First-principles data

tetragonal BeZn3S4 [I-42m, #121] by HSE06 hybrid DFT => calculated least direct gap 3.92 eV, density 3.77 g/cm³, energy above competing phases 16 meV/atom
orthorhombic Pb6WO12B2 [Cmcm, #63] by HSE06 hybrid DFT => calculated least direct gap 3.24 eV
orthorhombic Zn2MgS3 [Cmc2_1, #36] by B3LYP => calculated least direct gap 3.91 eV, density 3.22 g/cm³, energy above competing phases 8 meV/atom
orthorhombic Cu2SrSiSe4 [I222, #23] by HSE06 hybrid DFT => calculated least direct gap 1.45 eV, density 4.88 g/cm³, energy above competing phases 36 meV/atom
Cd2GeO4 [R-3] by HSE06 hybrid DFT => calculated least direct gap 2.90 eV
orthorhombic Mg3Cs2Te4 [Ibam, #72] by HSE06 hybrid DFT => calculated least direct gap 3.46 eV
Cu2ZrSe3 [C2/m] by HSE06 hybrid DFT => calculated least direct gap 1.28 eV
rhombohedral Sb2TeI [R-3m, #166] by HSE06 hybrid DFT => calculated least direct gap 0.50 eV
AlAsO3 [R-3] by HSE06 hybrid DFT => calculated least direct gap 5.69 eV
trigonal Ga3Pb3SbSi2O14 [P321, #150] by HSE06 hybrid DFT => calculated least direct gap 4.46 eV, density 6.59 g/cm³, energy above competing phases -25 meV/atom
NdPO4 [P6222] by HSE06 hybrid DFT (remark: 4f levels left out) => calculated least direct gap 7.03 eV, calculated band gap with spin-orbit coupling 7.02 eV
AgCuGa2Te2S2 [C2] by HSE06 hybrid DFT => calculated least direct gap 1.39 eV
monoclinic RuLaCa2O6 [Pc, #7] by HSE06 hybrid DFT => calculated least direct gap 2.89 eV
ruarsite (RuAsS) [P2_1/c, #14] by HSE06 hybrid DFT => calculated least direct gap 1.96 eV
trigonal Ca2RaO3 [P-3m1, #164] by HSE06 hybrid DFT => calculated least direct gap 3.87 eV, calculated band gap with spin-orbit coupling 3.65 eV
B3 calcium monotelluride by HSE06 hybrid DFT => calculated least direct gap 3.91 eV
α-dilithium oxide by HSE06 hybrid DFT => calculated least direct gap 7.22 eV
Cd2TeSe [R3m] by HSE06+D3 => calculated least direct gap 1.11 eV, calculated band gap with spin-orbit coupling 0.83 eV, density 5.87 g/cm³, energy above competing phases 20 meV/atom
trigonal Sn2ZrO6 [P-31m, #162] by r2SCAN meta-GGA => calculated least direct gap 3.94 eV
trigonal Pr2CF2 [P-3m1, #164] by HSE06 hybrid DFT (remark: 4f levels left out) => calculated least direct gap 1.54 eV
orthorhombic AlZnSbTe [Pmc2_1, #26] by HSE06 hybrid DFT => calculated least direct gap 2.04 eV
monoclinic strontium molybdate(VI) [C2/m, #12] by HSE06 hybrid DFT => calculated least direct gap 5.79 eV, density 3.58 g/cm³, energy above competing phases 54 meV/atom; vs expt.: SrMoO4 (scheelite, I41/a): density = 4.662 g/cm³
rhombohedral ZnCdSeS [R3m, #160] by HSE06 hybrid DFT => calculated least direct gap 2.19 eV, calculated band gap with spin-orbit coupling 2.09 eV; vs expt.: Cd0.5Zn0.5S0.5Se0.5 (wurtzite, P63mc): band gap = 2.45 eV (film, 300 K, optical transmission)
CuHg2BS4 [I-42m] by HSE06 hybrid DFT => calculated least direct gap 1.51 eV